{"formula": "rubidium tetrachloroaurate", "sg": "C2/c, #15", "measured": "optical gap = 2.37 eV (layered ABX4 type, monoclinic, powder absorption spectroscopy)", "xc": "r2SCAN+rVV10", "theoretical maximum bandgap in the neighbourhood of the Fermi energy [eV]": 2.332, "theoretical gap between the highest occupied and lowest unoccupied levels [eV]": 2.332}